Computed values

GW (G0W0@PBE) run on PbSnO3 (Amm2) finished: calculated band gap Eg = 2.00 eV [expt.: PbSnO3 (Fd-3m): band gap = 2.8 eV (powder, UV-vis diffuse reflectance)]
LDA+SOC run on MgSnBi2 (R3m) finished: calculated band gap Eg = 0.00 eV
r²SCAN run on alpha-CdSO4, biaxially strained by +3% in the (001) plane finished: calculated band gap Eg = 3.73 eV
GGA-PBE run on FeNiB (Ima2), biaxially strained by +1.2% in the (001) plane finished: calculated band gap Eg = 0.00 eV
r²SCAN+rVV10 run on Ba2FeNbO6 (P4/mmm), at 7.5 GPa finished: calculated band gap Eg = 0.00 eV
GGA-PBEsol run on PdMnSbBi (P3m1) finished: calculated band gap Eg = 0.00 eV
PBEsol+D3(BJ) run on ordered Cd0.5Zn0.5Te (P-4m2), ε = +1.6% along [001], all other strain components zero finished: calculated band gap Eg = 1.05 eV
r²SCAN run on In3AlGaN2As3 (Cm) finished: calculated band gap Eg = 0.00 eV